We ran r²SCAN on Zn4InGaO7 (space group P63/mmc) (-2.4% biaxial strain in the (11-20) plane) and found that its cell volume per atom is 11.5 Å^3/atom.
We ran Tersoff (force field) on monoclinic Ge₅Si₃ (space group Pm, No. 6) ((001) plane strained biaxially by +2.4%) and found that its cell volume per atom is 22.4 Å^3/atom.
When rhombohedral NbRb₃Se₃Te (space group R3m, No. 160) is calculated with GGA-PBEsol, the cell volume per atom is 36.0 Å^3/atom.
We ran GGA-PBEsol on LiCuInAlTe4 (space group I-4) (+1% uniaxial strain along [110]) and found that its cell volume per atom is 29.4 Å^3/atom.
When monoclinic NbScSrBaO₆ (space group Cm, No. 8) is calculated with GGA-PBEsol, the cell volume per atom is 13.3 Å^3/atom.
We ran PET-OMat-S (machine-learned potential) on NiB (space group P63/mmc) and found that its cell volume per atom is 8.5 Å^3/atom. In the lab, NiB (Cmcm) shows a volume of 8.02 Å³/atom (diffraction).
We ran HSE06 on tetragonal HgCu₃Ti₄ (space group I4/mmm, No. 139) and found that its cell volume per atom is 15.3 Å^3/atom.
When orthorhombic PbCdCu₂O₂Te₂ (space group Fmm2, No. 42) (2 GPa) is calculated with r²SCAN, the cell volume per atom is 20.5 Å^3/atom.
When Ba4SrN2S2 (space group C2/m) is calculated with HSE06, the cell volume per atom is 29.0 Å^3/atom.
When monoclinic PbSnK₂F₆ (space group Pm, No. 6) is calculated with LDA, the cell volume per atom is 18.3 Å^3/atom.
We ran LDA on Hg3BiClI2 (space group Pm) and found that its cell volume per atom is 33.3 Å^3/atom.
When cubic InCuGe (space group F4̄3m, No. 216) is calculated with GGA-PBEsol, the cell volume per atom is 19.6 Å^3/atom.
We ran HSE06 on cubic OsTiTe (space group F4̄3m, No. 216) and found that its cell volume per atom is 18.9 Å^3/atom.
We ran r²SCAN on tetragonal HfSrO₃ ((100) plane strained biaxially by +4.5%) and found that its cell volume per atom is 14.5 Å^3/atom.
When trigonal Hf₄S₅Te₃ (space group P3m1, No. 156) is calculated with LDA, the cell volume per atom is 23.6 Å^3/atom.
When orthorhombic In₄AsSb₃ (space group Pmm2, No. 25) ((001) plane strained biaxially by +1%) is calculated with PET-OMat-S (machine-learned potential), the cell volume per atom is 35.0 Å^3/atom.
When tetragonal Cu₂CaSrSi₂ (space group P4mm, No. 99) is calculated with rev-vdW-DF2, the cell volume per atom is 20.4 Å^3/atom.
We ran PET-OMat-S (machine-learned potential) on rhombohedral Mo₂GeSn (space group R3̄m, No. 166) and found that its cell volume per atom is 22.4 Å^3/atom.
We ran vdW-DF3-opt2 on hexagonal Ag₂Rb₂SeTe (space group P6̄m2, No. 187) ((101̄0) plane strained biaxially by -3%) and found that its cell volume per atom is 30.3 Å^3/atom.
When two-layer pseudowollastonite (CaSiO₃) (+2.4% strain applied along the [001] axis) is calculated with r²SCAN, the cell volume per atom is 13.3 Å^3/atom. When unstrained CaSiO3 (C2/c) is measured, the volume is 13.27 Å³/atom (diffraction).
We ran r²SCAN on tetragonal SnZnCu₂S₄ (space group I4̄, No. 82) and found that its cell volume per atom is 19.8 Å^3/atom. Experimentally, it has a volume of 20.02 Å³/atom (293 K, diffraction).
When MgNiCuZn (space group F-43m) is calculated with r²SCAN, the cell volume per atom is 13.0 Å^3/atom.
When MgVSn (space group P4/nmm) (at 4 GPa) is calculated with LDA, the cell volume per atom is 17.9 Å^3/atom.
We ran BLYP+D3(BJ) on tetragonal Li₂K₂SeTe (space group P4mm, No. 99) and found that its cell volume per atom is 24.8 Å^3/atom.
When W2Al2S7O (space group Imm2) is calculated with HSE06, the cell volume per atom is 18.7 Å^3/atom.
When trigonal Al₂GaP₂As (space group P3m1, No. 156) ((0001) plane strained biaxially by +0.75%) is calculated with GGA-PBEsol, the cell volume per atom is 21.4 Å^3/atom.
We ran N12 on monoclinic MoNb₆ (space group C2/m, No. 12) and found that its cell volume per atom is 17.3 Å^3/atom.
We ran HSE06 on Ni6FeSb (space group Cmmm) (remark: doubtful) and found that its cell volume per atom is 12.2 Å^3/atom.
When trigonal BeSe (space group P3̄m1, No. 164) is calculated with r2SCAN+rVV10, the cell volume per atom is 18.5 Å^3/atom.
When Ba2H3Cl (space group P-3m1) is calculated with mBEEF, the cell volume per atom is 21.5 Å^3/atom.
We ran PET-OMat-S (machine-learned potential) on BaAl2Se4 (space group Cccm) and found that its cell volume per atom is 30.1 Å^3/atom.
When cubic Au₃Si (space group Pm3̄m, No. 221) is calculated with OFR2, the cell volume per atom is 16.8 Å^3/atom.